DFT results

Within r2SCAN+U, Co2SiO4 [Pnma, orthorhombic] (remark: in its own antiferromagnetic order) is found to have a net magnetization of 0.0 μ_B/atom.
rock-salt LiCl (on the r2SCAN structure) was studied in HSE06, where its theoretical E_g equals 7.8 eV. Measurements on LiCl (Fm-3m) find a band gap of 9.4 eV.
matlockite-type PbBrF was studied in LAK, where its volume per atom equals 24 Å³ per atom. In the lab, it shows a volume of 22.10 Å³/atom (diffraction).
Nb4AlC3 MAX phase was studied in HSE06+D3, where its bulk modulus equals 258 GPa.
β-GaS [P63/mmc, hexagonal] (on the r2SCAN+rVV10 structure) was studied in QSGW with the vertex, where its theoretical E_g equals 3.1 eV. Experiment gives it a band gap of 2.52 eV (layered hexagonal, photoconductivity spectroscopy).
cubic Laves phase MgCu2 was studied in r2SCANh, where its volume per atom equals 14 Å³ per atom. Experiment gives it a volume of 14.42 Å³/atom (diffraction).
Within B3LYP, K2WO4 [C2/m] is found to have an E_form of -2.4 eV atom⁻¹. Experiment gives it a formation enthalpy of -1581.6 kJ/mol, or -2.3417 eV/atom (monoclinic, 298 K).
tetragonal BiOCl was studied in PBE0, where its volume per atom equals 20 Å³ per atom. As measured, it has a volume of 18.49 Å³/atom (293 K, diffraction).
Within r2SCAN+rVV10, rock-salt LiI is found to have a bulk modulus of 23 GPa. In experiments on it, the bulk modulus is 17.08 GPa (rock salt, single crystal, 295 K, isothermal, converted from adiabatic, ultrasonic pulse).
LaIr3 [R-3m, rhombohedral] was studied in optB86b-vdW, where its volume per atom equals 18 Å³ per atom.
Within r2SCAN, NaCl-type NaBr is found to have a modulus of elasticity in shear (isotropic) of 13.6 GPa, an isotropic modulus of elasticity E of 34.0 GPa, an orientation-averaged Poisson's ratio of 0.246, a c11 of 48.1 GPa, a c12 of 9.4 GPa and a c13 of 9.4 GPa. Experimentally, it has a shear modulus of 12 GPa (polycrystal, 298 K), a Young's modulus of 28 GPa (cubic, polycrystal, 293 K), a Poisson's ratio of 0.26 (cubic, polycrystal, 293 K), a C11 of 39.7 GPa (NaCl type, single crystal, 298 K) and a C12 of 10.01 GPa (cubic, single crystal, 300 K).
Ir2S3 [Pbcn, orthorhombic] was studied in HSEsol, where its unit cell dimension a equals 8.387 angstrom, its unit cell dimension b equals 5.962 angstrom and its lattice parameter c equals 6.101 angstrom.
Within CAM-B3LYP, hexagonal Na3Sb (on the r2SCAN+rVV10 structure) is found to have a theoretical E_g (direct) of 3.33 eV. When it is measured, the band gap is 1.1 eV (hexagonal, n-type photocathode).
Within PET-OMATPES (a learned potential that was trained on r2SCAN), at its own relaxed structure and not DFT's, cubic VN is found to have an E_form of -1.1 eV atom⁻¹. As measured, it has a formation enthalpy of -217.3 kJ/mol (B1).
C15 ScAl2 [Fd-3m, cubic] was studied in HSE06+D3, where its E_form equals -0.5 eV atom⁻¹. When it is measured, the formation enthalpy is -141.6 kJ/mol (reaction calorimetry).
Within r2SCAN, EuMg2Sb2 [P-3m1, trigonal] is found to have a m_spin(Eu) of 6.88 Bohr magnetons.
Within SCAN, CsCl-type CsI is found to have a longitudinal sound speed of 2.29 km s⁻¹, a speed of sound (shear) of 1.33 km s⁻¹ and a Θ_D of 120 K. As measured, CsI (Pm-3m) has a longitudinal speed of sound of 2.225 km/s (CsCl type, 286 K, Hill average of single-crystal elastic constants, ultrasonic pulse), a transverse speed of sound of 1.276 km/s (CsCl type, 286 K, Hill average of single-crystal elastic constants, ultrasonic pulse) and a Debye temperature of 102 K.
beryl (Be3Al2Si6O18) was studied in PBEsol, where its volume per atom equals 12 Å³ per atom. In experiments on it, the volume is 11.63 Å³/atom (diffraction).
Within vdW-DF2, InTe [Fm-3m, cubic] is found to have a unit cell dimension a of 6.579 angstrom. When it is measured, a = 6.16 Å (NaCl type, made at high pressure and temperature).
Within revTPSS, NaCeP2Se6 [P21/c, monoclinic] is found to have a m_spin(Ce) of 0.98 Bohr magnetons.
CsYZnSe3 [Cmcm, orthorhombic] (on the r2SCAN+rVV10 structure) was studied in r2SCAN0, where its theoretical E_g (direct) equals 4.10 eV. Experimentally, it has a band gap of 2.41 eV ((010) face, optical).
FeAl2O4 [Fd-3m] was studied in r2SCAN+D3 (remark: D3 may have made this false), where its theoretical E_g equals 0.8 eV.
Within vdW-DF2, CdI2-type CoBr2 is found to have a c33 of 24.0 GPa, a c44 of 4.7 GPa and a c66 of 15.8 GPa.
Within B3LYP, Li3NiCoMnO6 [C2, monoclinic] is found to have a highest Γ phonon frequency (with NAC) of 688 cm-1.